Computed values

[mBEEF] Ti3C2Ga MAX phase (remark: doubtful: it includes the strain energy of another functional's geometry): ΔHf = -0.90 eV/atom
[DFT (PBEsol)] L12 MnNi3 (Pm-3m, no. 221), uniaxial [110] strain of +2% (remark: without LO-TO splitting): highest Γ-point phonon frequency = 298 cm^-1
[PET-OMAD-S (machine-learned potential)] WGe3O8 (Immm, no. 71): shear modulus (VRH average) = 117.8 GPa, Hill-averaged Young's modulus = 294.8 GPa, frequency of the highest optical mode at Γ in the computed cell = 768.9 cm^-1, Poisson's ratio (Voigt–Reuss–Hill average) = 0.252, longitudinal acoustic velocity (polycrystalline average) = 6.999 km/s, vt (polycrystal) = 4.032 km/s
[SevenNet-l3i5 (machine-learned potential)] PtNi (R-3m, no. 166), (11-20)-plane biaxial strain: +1% (remark: without LO-TO splitting): highest Γ-point phonon frequency = 255 cm^-1
[PET-OMat-S (machine-learned potential)] HfMnPdRh (F-43m, no. 216) (remark: without LO-TO splitting): highest Γ-point phonon frequency = 182 cm^-1
[HSE06 hybrid DFT] W2SiC (Imm2, no. 44): density of states within about 0.4 eV of the Fermi energy = 0.213 states/eV per atom, frequency of the highest optical mode at Γ in the computed cell = 623.1 cm^-1, ΔH_mix relative to WC (P-6m2) and WSi (P-6m2) = 448.2 meV/atom
[HSE06 hybrid DFT] Sr2MgZn (P4mm, no. 99): K0 = 19 GPa
[HISS] HfZrSi4C6 (Cm): theoretical minimum vertical band gap = 1.544 eV
[EAM (force field)] hcp Fe, (11-20)-plane biaxial strain: -1.5%: volume = 12.2 Å³ per atom; vs experimental value: unstrained Fe (Im-3m): volume = 11.70 Å³/atom (8 K, diffraction)
[HSE06 hybrid DFT] PtPd2Al (P4/mmm, no. 123), at the lattice parameters of PtPd2In: density of states within about 0.2 eV of the Fermi energy = 0.526 states/eV per atom, average electron speed at the Fermi level = 4.840 10⁵ m/s
[LDA (VWN)] BaHfBi2 (R-3m, no. 166): density of states within about 0.2 eV of the Fermi energy = 0.255 states/eV per atom, average electron speed at the Fermi level = 5.464 10⁵ m/s
[DFT (PBEsol)] LaNbS4 (I41/a, no. 88) (remark: doubtful): average high-frequency dielectric constant = 9.322, polarization-averaged long-wavelength refractive index = 3.053